[DFT (PBEsol)] ZrSnSe4, point defect Ga_{Sn} in a sheet, 1-in-6 replacement: unit cell dimension a = 3.705 Å, b = 6.656 Å, thickness between the outermost atoms = 3.557 Å, mean dopant-site bond length (CN = 6) = 2.694 Å, areal strain based on area per atom = -0.696 %
[HSE03] CuH2AsO4 in Pna21, orthorhombic, neutral point defect V_{H} (site 1 of 2), simulation box of 32 atoms: calculated largest energy gap near the Fermi level = 1.244 eV, calculated HOMO-LUMO energy gap ΔEHL = 0.000 eV, M_tot per cell = 1 μ_B, maximum site-projected spin moment = 0.471 μ_B
[DFT (PBEsol)] Ga4AlP4As in R3m, (11-20) surface, 3.9 Å film: IP = 5.6 eV
[r2SCAN+D3(BJ)] Nb2WMoS8 in Pmm2: unit cell dimension a = 3.257 Å, b = 12.18 Å, unit cell dimension c = 5.650 Å
[DFT (PBEsol)] alpha-GeSe in Pnma, sheet, 4 layers: CBM depth below vacuum = 3.8 eV; vs experiment: GeSe (Pnma): electron affinity = 4.27 eV (ionisation energy less the band gap)
[DFT (PBE)] boron antimonide in F-43m, cubic, (110)-oriented surface, thickness t = 9.3 Å: CBM depth below vacuum = 4.5 eV
[PET-OMat-S (machine-learned potential)] rock-salt niobium carbide, (001)-oriented surface, thickness t = 13.4 Å: surface energy γ = 1.1 J/m^2; vs experiment: NbC (Fm-3m): mean surface energy = 2.35 J/m²
[optB88-vdW] CdTeMoO6 in P-421m, tetragonal, 2D slab, number of layers: 2: IP = 8.3 eV
[DFT (PBEsol)] TiNbRu2 in P4/mmm, tetragonal, (110)-oriented surface, thickness t = 4.3 Å: WF = 4.4 eV
[SevenNet-l3i5 (machine-learned potential)] V2AlC MAX phase in P63/mmc, Pb substituting for Al, 1 in 8: substitution energy = 1.6 eV
[DFT-LDA] ordered Zr0.5Hf0.5SSe in P-3m1, trigonal, neutral point defect Zr_{Hf}, 24-site supercell, all Δμ = 0 relative to the elemental phases (remark: doubtful: it includes the strain energy of another functional's geometry): defect formation energy = 0.0 eV
[PBE+D3(BJ)] GaAlO3 in Pmn21, orthorhombic (remark: doubtful: it includes the strain energy of another functional's geometry): formation energy = -2.3 eV atom⁻¹
[DFT-LDA] TiVCo2Si2 in Pmn21, orthorhombic: average DOS within approximately ±0.4 eV of the Fermi level = 0.822 states/eV per atom
[DFT (PBE)] In2AlSb3 in I-4m2, tetragonal, (100)-oriented surface, thickness t = 9.2 Å: surface energy γ = 0.4 J/m^2
[DFT (PBEsol)] NbRu2Al in Fm-3m, cubic, (110)-oriented surface, thickness t = 4.3 Å: average DOS within approximately ±0.2 eV of the Fermi level = 0.770 states/eV per atom
[PET-OMat-S (machine-learned potential)] ZrTiN2 in P4/mmm: formation energy = -1.7 eV atom⁻¹